Simulation summary

compound	space group	system	method	remark	result	experiment
CrFe2Ru	No. 123	-	GGA-PBEsol	doubtful	volume 11.4 Å³/atom	-
GaInPu2	No. 123	-	PET-OMat-S (machine-learned potential)	-	formation energy -0.32 eV/atom	-
CuPS2	No. 160	-	MACE-MPA-0 (machine-learned potential)	without LO-TO splitting	highest zone-center phonon frequency 433 cm-1	-
α-CuGaO2	-	under +1.12% shear between [1-100] and [0001]	GW (G0W0 from HSE06)	-	calculated band gap 2.86 eV	unstrained CuGaO2 (R-3m): band gap 2.55 eV (powder, optical absorption)
WNi3	P63/mmc	-	RPA@r²SCAN	-	formation energy 0.02 eV/atom	-
F4O2Rb2Te	No. 87	-2.25% uniaxial deformation along [100], cell otherwise fixed	evGW@r²SCAN	-	calculated smallest direct gap 8.522 eV; median energy of the optical transitions 18.86 eV	-
Ag5Al4	P-1	+0.75% uniaxial strain along [001]	SevenNet-0 (machine-learned potential)	-	volume 17.0 Å³/atom	-
Hf2S3Te	C2/m	+2% uniaxial strain along [010]	r²SCAN+D3(BJ)	-	calculated smallest direct gap 0.587 eV	-
GaInO4Zn	No. 160	-	GGA-PBEsol	-	volume 11.7 Å³/atom	-
CO3Pb	No. 59	pressure: 8 GPa	TASK	-	calculated smallest direct gap 5.322 eV	CO3Pb (Pnma) at ambient pressure: band gap 4.4 eV
Ag2Al7Y3	No. 166	-	PET-MAD-S 1.6 (machine-learned potential)	-	elastic constant C44 51.09 GPa; Poisson's ratio (Hill average) 0.242; longitudinal speed of sound in a polycrystal 5.507 km/s; transverse speed of sound in a polycrystal 3.213 km/s; elastic Debye temperature 394.8 K	-
C2In13	No. 166	-	GGA-PBEsol	-	elastic constant C33 93.04 GPa; elastic constant C44 12.74 GPa; Poisson's ratio (Hill average) 0.344; longitudinal speed of sound in a polycrystal 3.344 km/s; transverse speed of sound in a polycrystal 1.629 km/s; elastic Debye temperature 179.7 K	-
Ca4Al2Ge2AsP	Pm	-	r²SCANh	-	calculated band gap 0.66 eV	-
SrCuSeF	P4/nmm	on the lattice of SrCuSF	DFT-LDA	-	mean electron effective mass 0.26 m_e	-
Bi2Ge2O7	No. 12	-	r2SCAN meta-GGA	-	lattice constant a 7.331 Å; lattice constant b 9.091 Å; lattice constant c 4.946 Å; density 6.895 g/cm³; mean distance to the nearest neighbour 1.854 Å; β of the conventional cell 99.40 °	-
Sr2Zn3Al5	P-4m2	+3% biaxial strain in the (110) plane	HSEsol	-	calculated band gap 0.00 eV	-
Cu2NbO6V	No. 146	under uniaxial strain of -3% in the [0001] direction	r2SCAN meta-GGA	doubtful	hole mass (harmonic mean over directions) 3.096 m_e	-
TiP-type AsHf	-	(0001) in-plane biaxial strain of +3%	SCAN	-	density of states within about 0.2 eV of the Fermi level 0.315 states/eV per atom; energy relative to the unstrained cell 19.03 meV/atom; mean in-plane stress, positive in tension 5.182 GPa	-
AlAsInSb	No. 156	-	PET-MAD-S 1.6+D3(BJ) (machine-learned potential)	-	bulk modulus 55 GPa	-
Hg2Cd3Te5	R3m	-1% biaxial strain in the (11-20) plane	BLYP+D3(BJ)	-	energy relative to the unstrained cell 0.949 meV/atom; mean in-plane stress, positive in tension -0.495 GPa	-
CrNbCN	C2/m	-	r2SCAN meta-GGA	-	density of states within about 0.2 eV of the Fermi level 0.290 states/eV per atom; spin polarisation near the Fermi level -21.53 %; largest spin moment on one atom 2.588 μB	-
Li2SnGeS4	Cm	-1.5% biaxial strain in the (100) plane	HSE06 hybrid DFT	-	volume 21.2 Å³/atom	-
Pd2Ge3	P63/mmc	-	PET-OMat-S (machine-learned potential)	-	elastic constant C44 28.70 GPa; Poisson's ratio (Hill average) 0.382; longitudinal speed of sound in a polycrystal 4.057 km/s; transverse speed of sound in a polycrystal 1.771 km/s; elastic Debye temperature 226.1 K	-
Fe2AlSe2	I4/mmm	-	revTPSS	-	net magnetic moment 1.14 μB/atom	-